Simulation summary

neodymium oxyselenide in P-3m1 by DFT-PBE -> volume 19.3 Å³/atom [measured: volume 19.12 Å³/atom (diffraction)]
palladium ditelluride in Pa-3, at 4 GPa by DFT-PBEsol -> volume 23.0 Å³/atom [measured: PdTe2 (P-3m1) at ambient pressure: volume 23.90 Å³/atom (113 K, diffraction)]
NbWO4 in P2_1/c, at 2 GPa by DFT-PBEsol -> density of states within about 0.4 eV of the Fermi level 0.921 states/eV per atom
AuCuPdSn in P3m1 by DFT-PBEsol -> volume 18.2 Å³/atom
ZrLiSiAs in P4/nmm by DFT (LDA) -> density of states within about 0.2 eV of the Fermi level 0.199 states/eV per atom
2H-niobium disulphide in P6_3/mmc, at 0.5 GPa by DFT (LDA) -> volume 18.2 Å³/atom
ordered Sn0.2Si0.8C in R3m by GFN1-xTB (tight binding) -> hole mass (harmonic mean over directions) 1.161 m_e
ZrCo4Al8 in I4/mmm by PW91 -> volume 13.9 Å³/atom
α-elemental iron, +1% biaxial strain in the (001) plane by DFT-r2SCAN -> magnetic moment 2.63 μB/atom [measured: unstrained Fe (bcc, Im-3m): saturation moment per atom 2.2 μB]
AlB2-type vanadium diboride in P6/mmm by PET-OMAD-S (machine-learned potential) -> volume 7.7 Å³/atom [measured: volume 7.93 Å³/atom (295 K, diffraction)]
GeO2 in I-4m2 by rSCAN -> calculated band gap 3.93 eV [measured: GeO2 (amorphous): optical gap 5.6 eV (absorption edge, fused glass)]
CsKMnH6 in F-43m by DFT-PBE -> magnetic moment 0.33 μB/atom
Cs2AgYF6 in Fm-3m by rev-vdW-DF2 -> calculated band gap 3.25 eV
NbCrN2 in P4/mmm, -1.5% uniaxial strain along [100] by DFT (LDA) -> magnetic moment 0.56 μB/atom
Na2ReMoO6 in R-3 by vdW-DF-cx -> volume 11.5 Å³/atom
AlB5N6 in Amm2 by GFN1-xTB (tight binding) (remark: doubtful: it relaxed to a cell whose proportions differ from the given one's by over 8%) -> volume 10.9 Å³/atom
Al2Pd3 in Fmmm by PET-OMAD-S (machine-learned potential) -> bulk modulus 159 GPa
LiCd5O3F5 in R3m, +1% biaxial strain in the (0001) plane, other dimensions held by DFT-PBEsol -> energy relative to the unstrained cell 1.368 meV/atom, mean in-plane stress, positive in tension 1.560 GPa
HgMg2S3 in P63mc by HSE06@PBE -> calculated smallest direct gap 2.028 eV
ordered InSe0.5S0.5, nanosheet by AM05 (remark: doubtful) -> ionization potential 5.96 eV
rubidium bisulfate in P2_1/c by DFT-PBE -> electron effective mass 0.52 m_e
BiTiO3 in R-3c by DFT-r2SCAN -> volume 12.0 Å³/atom
RuCoNi2Al4 in R-3m, -0.8% biaxial strain in the (0001) plane by revPBE -> density of states within about 0.2 eV of the Fermi level 0.457 states/eV per atom, spin polarisation near the Fermi level 12.26 %, largest spin moment on one atom 0.748 μB
cubic perovskite strontium titanium oxide, at 2 GPa by DFT-PBEsol (remark: doubtful) -> hole mass (harmonic mean over directions) 1.106 m_e
BaPbZr2O6 in P4/mmm, -4.5% uniaxial strain along [110] by revPBE -> volume 14.9 Å³/atom
B3PSb2 in P3m1, +2% biaxial strain in the (0001) plane, other dimensions held by DFT-r2SCAN -> hole mass (harmonic mean over directions) 0.209 m_e, energy relative to the unstrained cell 11.75 meV/atom, mean in-plane stress, positive in tension 5.643 GPa
LiC in I41/acd by DFT-PBEsol -> density 1.369 g/cm³, mean distance to the nearest neighbour 1.725 Å, lattice constant a 5.933 Å, lattice constant c 10.45 Å, mean distance from the Li site to its 6 nearest neighbours 2.295 Å [measured: LiC (orthorhombic, Immm): density 1.3 g/cm³]
HgZnSn2O6 in R3, +2.4% biaxial strain in the (0001) plane by HSE06@PBE -> calculated smallest direct gap 1.865 eV
La2ScFeO6 in P-6m2 by DFT-PBE (remark: not the ground state) -> magnetic moment 0.43 μB/atom
211 MAX phase Ti2AlC by DFT-PBEsol -> density of states within about 0.2 eV of the Fermi level 0.332 states/eV per atom
Sc2InGa3N6 in Pm by PET-OMat-S (machine-learned potential) -> lowest optical phonon at the zone centre (negative if imaginary) 41.77 cm⁻¹
ordered SnS1.5Se0.5 in P3m1, at 2 GPa by r2SCAN+D3(BJ) -> volume 22.4 Å³/atom